{"compound": "SrPbHf2O6", "space_group": "I-42m", "method": "WC", "remark": "doubtful: it includes the strain energy of another functional's geometry", "formation energy [eV per atom]": -3.13}
{"compound": "MnP", "space_group": "Pnma", "system": "(100) surface, 5.2 Å film", "method": "r2SCAN", "remark": "doubtful: it includes the strain energy of another functional's geometry", "surface energy [J m-2]": 2.71}
{"compound": "orthorhombic Al4P3As", "space_group": "#38", "system": "magnesium-for-aluminum substitution (Mg_Al) (next to 4 P), doped at 1 in 16, biaxially strained by -1.2% in the (001) plane", "method": "LDA", "calculated largest energy gap near the Fermi level [eV]": 1.092, "calculated highest occupied to lowest unoccupied eigenvalue gap [eV]": 0.000}
{"compound": "hexagonal PdNiSi(10-10)", "space_group": "#189", "system": "slab thickness = 21.2 Å", "method": "PBE", "average DOS within approximately ±0.2 eV of the Fermi level [states/eV per atom]": 0.290}
{"compound": "monoclinic Hf2ZrC2N", "space_group": "#12", "method": "vdW-DF-C09", "remark": "doubtful: it includes the strain energy of another functional's geometry", "formation energy [eV per atom]": -1.52}
{"compound": "trigonal SnGeSi", "space_group": "#156", "system": "neutral tin antisite on the silicon site (Sn_Si) (next to 4 Sn), 24 atoms per supercell, pure elements as reference", "method": "MACE-MPA-0 (machine-learned potential)", "ΔEf [eV]": 0.12}
{"compound": "L12 VPt3", "system": "neutral interstitial hydrogen (H_i), 32-atom cell, Pt-rich growth conditions", "method": "SevenNet-0 (machine-learned potential)", "ΔEf [eV]": 0.71}
{"compound": "anatase-type IrO2(110)", "system": "slab thickness = 6.8 Å", "method": "r2SCAN", "mean distance to the closest neighbouring atom [Å]": 1.917, "distance between the top and bottom atomic planes of the slab [Å]": 5.294, "minimum interatomic distance [Å]": 1.890}
{"compound": "orthorhombic Sc2InN3(001)", "space_group": "#71", "system": "slab thickness = 9.6 Å", "method": "PBEsol", "CBM depth below vacuum [eV]": 3.10}
{"compound": "rocksalt InN", "system": "neutral vacant indium site (Va_In), 32-atom simulation cell", "method": "LDA", "remark": "doubtful", "average DOS within approximately ±0.4 eV of the Fermi level [states/eV per atom]": 0.376}
{"compound": "hcp Cu(0001)", "space_group": "#194", "system": "slab thickness = 19.1 Å", "method": "revPBE", "remark": "doubtful: it includes the strain energy of another functional's geometry", "surface energy [J m-2]": 1.07, "expt.": "Cu (fcc, Fm-3m): mean surface energy 1.7 J/m²"}
{"compound": "hexagonal W3Pd3Si2Ge", "space_group": "#174", "method": "PET-OMat-S (machine-learned potential)", "volume per atom [Å3/atom]": 14.9}
{"compound": "tetragonal Ta2W(110)", "space_group": "#123", "system": "slab thickness = 9.2 Å", "method": "r2SCAN+rVV10", "remark": "doubtful", "average DOS within approximately ±0.2 eV of the Fermi level [states/eV per atom]": 0.894}
{"compound": "rhombohedral In2TeSe", "space_group": "#160", "system": "sheet, 1-layer slab", "method": "r2SCAN+D3(BJ)", "formation energy [eV per atom]": -0.48}
{"compound": "tetragonal NiAl4(110)", "space_group": "#87", "system": "slab thickness = 13.0 Å", "method": "PBE", "average DOS within approximately ±0.2 eV of the Fermi level [states/eV per atom]": 0.443}
{"compound": "In2Te5", "space_group": "Cmc21", "system": "sheet, 1 layer", "method": "LDA", "calculated electronic band gap [eV]": 1.08}
{"compound": "bcc Fe", "space_group": "#229", "method": "PBEsol", "volume per atom [Å3/atom]": 11.0, "expt.": "volume 11.64 Å³/atom (10 K, diffraction)"}
{"compound": "monoclinic GaSc2AlB2N6", "space_group": "#8", "method": "vdW-DF-cx", "remark": "doubtful: it includes the strain energy of another functional's geometry", "mixing enthalpy with respect to Cm GaAl3B2N6 and Cm GaSc3B2N6 [meV per atom]": -70.94}
{"compound": "cubic Cs2GeCl6(111)", "space_group": "#225", "system": "slab thickness = 22.8 Å", "method": "LAK", "CBM depth below vacuum [eV]": 4.14}
{"compound": "rhombohedral SrSi2(11-20)", "space_group": "#166", "system": "slab thickness = 3.9 Å", "method": "PW91", "work function Φ [eV]": 2.55}
{"compound": "Si2CGe", "space_group": "R3m", "system": "(11-20) surface, 6.8 Å film", "method": "PBE", "mean distance to the closest neighbouring atom [Å]": 2.008, "distance between the top and bottom atomic planes of the slab [Å]": 6.797, "minimum interatomic distance [Å]": 1.839}
{"compound": "orthorhombic CdZnSiS4", "space_group": "#74", "method": "PBE", "volume per atom [Å3/atom]": 19.9}
{"compound": "O3-KCrS2(11-20)", "system": "slab thickness = 5.4 Å", "method": "r2SCAN", "IP [eV]": 3.55}
{"compound": "K5SnAs3", "space_group": "P21/c", "system": "neutral As vacancy (6-fold site), 36-atom cell", "method": "LDA", "total spin moment per cell [μB]": 0.994, "maximum atom-resolved spin moment [μB]": 0.150}